{"compound": "AgF2 (silver(II) fluoride)", "space_group": "P21/c, monoclinic", "system": "-0.5% biaxial strain in the (001) plane", "method": "PET-OMat-S (machine-learned potential)", "remark": "without LO-TO splitting", "top optical phonon [cm-1]": 437}
{"compound": "MgAg2SnTe4", "space_group": "I-4", "system": "+2.4% uniaxial strain along [100]", "method": "MACE-MPA-0 (machine-learned potential)", "lowest optical phonon at the zone centre (negative if imaginary) [cm⁻¹]": 30.41}
{"compound": "Sn6Se2Te3S", "space_group": "C2, monoclinic", "method": "r²SCAN", "remark": "doubtful: the cells may differ in a second way, such as a distortion that only some of them made, so their differences needn't come from the stated change", "volume [Å³/atom]": 30}
{"compound": "FeCrV2", "space_group": "Fm-3m, cubic", "method": "LDA", "volume [Å³/atom]": 11}
{"compound": "ordered Ga0.8Al0.2Sb", "space_group": "Imm2, orthorhombic", "method": "MACE-MPA-0 (machine-learned potential)", "lowest optical phonon at the zone centre (negative if imaginary) [cm⁻¹]": 46.09}
{"compound": "ordered Ta0.5Nb0.5Au", "space_group": "P4/mmm, tetragonal", "system": "on the lattice of TaNbPd2", "method": "r²SCAN", "resistivity from phonons at 300 K (in the basal plane) [μΩ cm]": 10.55, "resistivity from phonons at 300 K (along c) [μΩ cm]": 16.47, "electron-phonon coupling constant λ": 0.502, "electrons' mean free path at 300 K [nm]": 7.470}
{"compound": "Cu2InAlSe2S2", "space_group": "P1", "method": "r²SCAN", "volume [Å³/atom]": 21}
{"compound": "AuMn3N", "space_group": "Pm-3m, cubic", "method": "r²SCAN", "remark": "not the ground state", "density of states within about 0.2 eV of the Fermi level [states/eV per atom]": 0.259, "spin polarisation near the Fermi level [%]": -18.58, "largest spin moment on one atom [μB]": 3.470}
{"compound": "Zn2Mg4S3Se3", "space_group": "P3m1, trigonal", "method": "MGGAC", "mean electron mass [m_e]": 0.26}
{"compound": "ordered CaZn0.5Cd1.5GaAl", "space_group": "C2, monoclinic", "system": "+2.25% shear strain between [001] and [010]", "method": "N12", "density of states within about 0.2 eV of the Fermi level [states/eV per atom]": 0.315, "energy relative to the unstrained cell [meV/atom]": 1.113, "shear stress [GPa]": 0.778}
{"compound": "LaGaSe2", "space_group": "R-3m", "method": "SCAN", "remark": "doubtful: it includes the strain energy of another functional's geometry", "energy of formation [eV/atom]": -1.4}
{"compound": "Zn3HfLi2", "space_group": "P4/mmm, tetragonal", "method": "mBEEF", "remark": "doubtful: the cell isn't fully relaxed", "density of states within about 0.2 eV of the Fermi level [states/eV per atom]": 0.476}
{"compound": "Ca6Cu2AuBi3", "space_group": "Immm", "method": "HSE", "remark": "doubtful: the k-points may have missed a band edge, or a crossing of bands", "calculated band gap [eV]": 0.2}
{"compound": "Au4LiY", "space_group": "R3m, rhombohedral", "method": "WC", "density of states within about 0.2 eV of the Fermi level [states/eV per atom]": 0.515}
{"compound": "wurtzite boron phosphide", "system": "-1% biaxial strain in the (0001) plane", "method": "r²SCAN", "energy relative to the unstrained cell [meV/atom]": 3.753, "mean in-plane stress, positive in tension [GPa]": -5.071}
{"compound": "NiTiSb", "space_group": "F-43m, cubic", "method": "GGA-PBEsol", "volume [Å³/atom]": 17, "measured": "volume = 16.92 Å³/atom (diffraction)"}